First-principles data

PET-OMat-S+D3(BJ) (machine-learned potential) run on GaIn₃SSe₃ [P3m1, trigonal] (remark: without LO-TO splitting) finished: highest Γ-point phonon frequency = 269 cm-1
r²SCAN run on wurtzite AlP [P63mc] (remark: without LO-TO splitting) finished: highest Γ-point phonon frequency = 438 cm-1
PBEsol run on B2 RuAl [Pm-3m], +1% biaxial strain in the (111) plane (remark: without LO-TO splitting) finished: highest Γ-point phonon frequency = 329 cm-1
SevenNet-0 (machine-learned potential) run on HfSnZr2O6Te2 [Fmm2] (remark: without LO-TO splitting) finished: highest Γ-point phonon frequency = 631 cm-1
GFN1-xTB (tight binding) run on CSi₆Sn [P-42m, tetragonal] (remark: without LO-TO splitting) finished: highest Γ-point phonon frequency = 474 cm-1
PET-OMat-S (machine-learned potential) run on niobium phosphide [I4₁md, tetragonal], ε_biax = -2% in the (110) plane (remark: without LO-TO splitting) finished: highest Γ-point phonon frequency = 406 cm-1 [lab value: unstrained NbP (non-centrosymmetric body-centred tetragonal (NbAs type), I41md): highest zone-centre phonon = 389.2 cm⁻¹ (single crystal, 300 K, polarized micro-Raman)]
PET-OMat-S (machine-learned potential) run on orthorhombic MgSiN2 [Pna21], +1.2% uniaxial strain along [010] (remark: without LO-TO splitting) finished: highest Γ-point phonon frequency = 930 cm-1 [lab value: unstrained MgSiN2 (wurtzite-derived orthorhombic, Pna21): highest zone-centre phonon = 1026 cm⁻¹ (powder, Raman)]
PBE run on Mg2ZnPAs [P3m1] (remark: without LO-TO splitting) finished: highest Γ-point phonon frequency = 328 cm-1
PET-OMat-S (machine-learned potential) run on RuSi2 [Fm-3m] (remark: without LO-TO splitting) finished: highest Γ-point phonon frequency = 290 cm-1
rVV10 run on MoSe₂Te₂W [P-6m2, hexagonal] (remark: without LO-TO splitting) finished: highest Γ-point phonon frequency = 278 cm-1
PET-OMat-S (machine-learned potential) run on Hg₂SSe [P3m1, trigonal] (remark: without LO-TO splitting) finished: highest Γ-point phonon frequency = 223 cm-1
PET-OMat-S (machine-learned potential) run on MnCoNi2 [F-43m] (remark: without LO-TO splitting) finished: highest Γ-point phonon frequency = 245 cm-1
PET-OMat-S (machine-learned potential) run on PRb₆SbTe₈ [Amm2, orthorhombic] (remark: without LO-TO splitting) finished: highest Γ-point phonon frequency = 336 cm-1
r2SCAN+rVV10 run on alpha-tin monoselenide (remark: without LO-TO splitting) finished: highest Γ-point phonon frequency = 193 cm-1
SevenNet-0 (machine-learned potential) run on NbO₄Zr [P2₁, monoclinic] (remark: without LO-TO splitting) finished: highest Γ-point phonon frequency = 576 cm-1
PET-OMat-S (machine-learned potential) run on Al₅As₃P₂ [Cm, monoclinic] (remark: without LO-TO splitting) finished: highest Γ-point phonon frequency = 417 cm-1
PBEsol run on AlCdInO₄ [R3m, rhombohedral], -1.5% uniaxial deformation along [0001] (remark: without LO-TO splitting) finished: highest Γ-point phonon frequency = 692 cm-1
PBEsol run on CsO₈P₂Sb [P-3, trigonal], -0.8% uniaxial deformation along [0001] (remark: without LO-TO splitting) finished: highest Γ-point phonon frequency = 1223 cm-1
MACE-MPA-0 (machine-learned potential) run on vanadium disulfide, 2D form (remark: without LO-TO splitting) finished: highest Γ-point phonon frequency = 368 cm-1
MACE-MPA-0 (machine-learned potential) run on B₂CoMn [P2₁/m, monoclinic] (remark: not the ground state; without LO-TO splitting) finished: highest Γ-point phonon frequency = 702 cm-1
PET-OMat-S (machine-learned potential) run on C₂HfSi [P3m1, trigonal] (remark: without LO-TO splitting) finished: highest Γ-point phonon frequency = 822 cm-1
PET-OMat-S (machine-learned potential) run on CdTe₂Zn [P3m1, trigonal] (remark: without LO-TO splitting) finished: highest Γ-point phonon frequency = 164 cm-1
GFN1-xTB (tight binding) run on Co₃IrSi₄ [R3, rhombohedral], +1% uniaxial deformation along [0001] (remark: without LO-TO splitting) finished: highest Γ-point phonon frequency = 385 cm-1
PBE run on CuLiPd₂ [Fm-3m, cubic], same cell size and shape as LiPd₂Ge (remark: doubtful: differences from other cells or methods may come from unequal k-meshes, smearings or other settings; without LO-TO splitting) finished: highest Γ-point phonon frequency = 357 cm-1
PBEsol run on cubic rhenium trioxide (remark: without LO-TO splitting) finished: highest Γ-point phonon frequency = 719 cm-1
LDA run on L10 NiFe [P4/mmm] (remark: without LO-TO splitting) finished: highest Γ-point phonon frequency = 314 cm-1
PBEsol run on antifluorite rubidium monoxide [Fm-3m, cubic] (remark: without LO-TO splitting) finished: highest Γ-point phonon frequency = 176 cm-1
SevenNet-l3i5 (machine-learned potential) run on C₂Si₂SnTi [P3m1, trigonal] (remark: without LO-TO splitting) finished: highest Γ-point phonon frequency = 876 cm-1
PET-OMat-S (machine-learned potential) run on MgMnO₂ [R-3m, rhombohedral] (remark: not the ground state; without LO-TO splitting) finished: highest Γ-point phonon frequency = 510 cm-1
PET-MAD-S 1.6 (machine-learned potential) run on spinel magnesium scandium sulfide (remark: without LO-TO splitting) finished: highest Γ-point phonon frequency = 358 cm-1
MACE-MPA-0 (machine-learned potential) run on Co₂Ni₃Si₁₀ [Immm, orthorhombic] (remark: without LO-TO splitting) finished: highest Γ-point phonon frequency = 355 cm-1
PBE run on Cd₂HgS₂Se [P3m1, trigonal], ε_biax = +1.6% in the (0001) plane (remark: without LO-TO splitting) finished: highest Γ-point phonon frequency = 263 cm-1